Calculated properties

Ga3Li (Pm-3m), -1.6% biaxial strain in the (111) plane; LDA; average volume per atom 15.3 A^3/atom
Sr2NbTiO6 (P4/mmm); MACE-MPA-0 (machine-learned potential); average volume per atom 13.0 A^3/atom
CGeSiSn (P3m1); PBE; average volume per atom 19.0 A^3/atom
HfZrNb2N4 (Pmm2), -2% biaxial strain in the (001) plane; PET-OMat-S (machine-learned potential); average volume per atom 11.1 A^3/atom
Co3NiSi8 (Pmmm), +1.5% uniaxial strain along [100]; PET-OMat-S (machine-learned potential); average volume per atom 12.9 A^3/atom
Ni2InSn (Fm-3m); PET-OMat-S (machine-learned potential); average volume per atom 15.8 A^3/atom
TiNbRuAl (F-43m), at 5 GPa; PBEsol; average volume per atom 15.1 A^3/atom
HfNbO₈TaV (Cmm2); PBE; average volume per atom 12.0 A^3/atom
SnMoS4 (P2/m); LDA; average volume per atom 19.2 A^3/atom
γ-MoC (P-6m2); PET-MAD-S 1.6 (machine-learned potential); average volume per atom 10.4 A^3/atom
InGaS2 (P63mc); PBE+D3(BJ); average volume per atom 23.8 A^3/atom
theta-Al2O3 (C2/m), -0.8% biaxial strain in the (001) plane; CHGNet 0.3.0 (machine-learned potential); average volume per atom 9.6 A^3/atom; vs observed: unstrained Al2O3 (C2/m): volume 9.37 Å³/atom (diffraction)
Ir3CuAl12 (Pmm2), at 2.5 GPa; PET-OMat-S (machine-learned potential); average volume per atom 15.3 A^3/atom
SiO2 (Fddd); PBEsol; average volume per atom 14.0 A^3/atom; vs observed: SiO2 (P3121): volume 12.56 Å³/atom (diffraction)
weberite-type O₇TaY₃ (C222₁), (001) in-plane biaxial strain of -1.5%; MACE-MPA-0 (machine-learned potential); average volume per atom 13.4 A^3/atom; vs observed: unstrained O7TaY3 (C2221): volume 13.17 Å³/atom (diffraction)
CsCl-type CaPd (Pm-3m); PET-MAD-S 1.6 (machine-learned potential); average volume per atom 21.4 A^3/atom